Computed values

At the RPBE level, SrMgF4 in P4/mmm shows a volume of 14.1 Å³/atom. As measured, SrMgF4 (P21) has a volume of 13.20 Å³/atom (150 K, diffraction). According to r2SCAN, Sr2PdO3 in Immm, orthorhombic (remark: without LO-TO splitting) has a top optical phonon of 628 cm-1. At the PBEsol level, Cu4Ti3Al in Im-3m, cubic shows a density of states within about 0.2 eV of the Fermi level of 0.874 states/eV per atom. According to r2SCAN, Sc2HfO5 in Cmc2_1, orthorhombic has a calculated smallest direct gap of 5.333 eV. According to LDA, MnCoGe in P63/mmc (+1% biaxial strain in the (0001) plane) has a calculated band gap of 0.00 eV. According to PBEsol, a sheet of TaWS4 (+0.75% uniaxial strain in its plane, at right angles to a shortest lattice vector) (remark: without LO-TO splitting) has a top optical phonon of 396 cm-1. At the WC level, ScInGa2O6 in P-3m1, trigonal shows a hole mass (harmonic mean over directions) of 2.107 m_e. According to MACE-MPA-0 (machine-learned potential), TiP in Fm-3m (started as rocksalt) has an energy relative to the P63/mmc structure of -14.90 meV/atom. At the HSE06@PBE level, Na2HCl in R-3m, rhombohedral ((0001) in-plane biaxial strain of +1%) shows a calculated band gap of 5.03 eV. According to revPBE, a two-dimensional crystal of WS2 (+2% in-plane biaxial strain) has an energy relative to the unstrained cell of 11.45 meV/atom and a mean in-plane stress, positive in tension of 3.192 N/m. According to r2SCAN+D3(BJ), wurtzite AlP in P63mc has a volume of 20.3 Å³/atom. At the SevenNet-l3i5 (machine-learned potential) level, FeCoC2O6 in R-3, rhombohedral shows a shear modulus (Hill average) of 33.79 GPa, a Young's modulus (Hill average) of 92.12 GPa, an elastic constant C11 of 195.2 GPa, an elastic constant C12 of 118.6 GPa, an elastic constant C13 of 75.03 GPa and an elastic constant C33 of 127.4 GPa. According to PBE, PbRuO3 in Pm-3m (at 5 GPa) has a net moment of 0.32 μB/atom. According to PBE, monoclinic WO3 in P2_1/c, monoclinic (under uniaxial strain of +2% in the [100] direction, other dimensions fixed) has a mean electron mass of 0.38 m_e. In experiments on unstrained WO3 (P21/c), the electron mass is 0.9 m_e (298 K, approximate value). At the PBEsol level, YLaSiGeO7 in P1 (+3.6% biaxial strain in the (010) plane) shows a calculated band gap of 4.19 eV. At the PBEsol level, Ge2SiN4 in Pm, monoclinic shows an energy of formation of -0.53 eV/atom.